Simulation summary

## BaSrScNbO₆ (Cm)
evGW@r2SCAN results
calculated lowest direct band-gap energy E_dir: 5.316 eV

## ordered Mg₀.₄Cd₀.₆O (I4/mmm)
mBEEF results
calculated lowest direct band-gap energy E_dir: 2.136 eV

## ordered Zn₀.₅Hg₀.₅S (Pmn2₁), biaxially strained by +1.5% in the (001) plane
DFT-HSE06 results
calculated lowest direct band-gap energy E_dir: 1.510 eV

## LiCaBN₂ (I-4m2)
sX-LDA results
calculated lowest direct band-gap energy E_dir: 3.149 eV

## Li₃Lu₂ScPt₃Sn₃ (Imm2), same cell size and shape as Li₃Lu₂ScPt₃Ge₃
r2SCAN+SOC results
calculated lowest direct band-gap energy E_dir: 1.169 eV

## La₂CN₂O₂ (P-3m1), same cell size and shape as Y₂CN₂O₂
DFT-HSE06 results
calculated lowest direct band-gap energy E_dir: 5.600 eV

## MgZnSeTe (R3m), +1.6% biaxial strain in the (0001) plane, other dimensions held
GLLB-SC results
calculated lowest direct band-gap energy E_dir: 2.662 eV

## cadmium aluminum selenide (P-42m)
DFT-HSE06 results
calculated lowest direct band-gap energy E_dir: 2.746 eV
lab value: CdAl2Se4 (I-4): band gap 3.08 eV (13 K, optical energy gap)

## K₂CaTiS₄ (P2/m)
BEEF-vdW results
calculated lowest direct band-gap energy E_dir: 0.539 eV

## Cd2HgZn3S6 (P3m1)
ωB97X results
calculated lowest direct band-gap energy E_dir: 6.447 eV

## orthorhombic tin monosulfide (Pnma), biaxially strained by +1.5% in the (001) plane
GW (G0W0@r2SCAN) results
calculated lowest direct band-gap energy E_dir: 1.893 eV
lab value: unstrained SnS (orthorhombic layered Pmcn, Pnma): smallest direct gap 1.29 eV (300 K, polarised photoluminescence)

## KPbIrH₆ (P3m1)
DFT (LDA) results
calculated lowest direct band-gap energy E_dir: 2.129 eV

## beta-Al2TiO5 (Cmcm), +1.5% biaxial strain in the (100) plane, other dimensions held
AM05 results
calculated lowest direct band-gap energy E_dir: 3.227 eV

## tetragonal germania, +1.6% [001] uniaxial strain, lateral dimensions fixed
revPBE0 results
calculated lowest direct band-gap energy E_dir: 4.159 eV
lab value: unstrained GeO2 (rutile, P42/mnm): optical gap 5.35 eV (direct-allowed transition)

## CsPdO6I (P312)
DFT-HSE06 results
calculated lowest direct band-gap energy E_dir: 3.378 eV

## Be₂CdZnSe₂S₂ (C2)
DFT-HSE06 results
calculated lowest direct band-gap energy E_dir: 3.368 eV
hole effective mass m_h* harmonically averaged over directions: 0.403 m_e
VRH shear modulus G: 36.41 GPa
E_VRH: 93.66 GPa
ν_H: 0.286
speed of sound (longitudinal, polycrystalline): 5.242 km s⁻¹

## yttrium pyrogermanate (C2/m), biaxially strained by -1% in the (001) plane
DFT-HSE06 results
calculated lowest direct band-gap energy E_dir: 6.009 eV
energy relative to the unstrained structure: 1.659 meV/atom
mean in-plane stress (negative in compression): -1.901 GPa

## SrCdO₂ (R-3m), same cell size and shape as SrCaO₂
mBJ results
calculated lowest direct band-gap energy E_dir: 3.766 eV

## Na₃H₂At (I4/mmm), biaxially strained by +2% in the (001) plane
DFT-HSE06 results
calculated lowest direct band-gap energy E_dir: 4.361 eV

## Cu2GaAlSe4 (I-4)
DD-r2SCANH results
calculated lowest direct band-gap energy E_dir: 1.823 eV

## strontium nitride fluoride (R-3m), same cell size and shape as Ba₂NF
DD-r2SCANH results
calculated lowest direct band-gap energy E_dir: 2.873 eV

## silver tetracyanoborate (P-43m), [001] axis strained uniaxially by -3%
DFT-HSE06 results
calculated lowest direct band-gap energy E_dir: 6.013 eV

## Cu₂HgSiSTe₂Se (Cm), +1.2% shear deformation between [001] and [010]
DFT-HSE06 results
calculated lowest direct band-gap energy E_dir: 1.133 eV
energy relative to the unstrained structure: 0.303 meV/atom
shear component of the stress tensor: 0.329 GPa

## Al₄PAsSb₂ (Amm2)
r2SCANh results
calculated lowest direct band-gap energy E_dir: 1.453 eV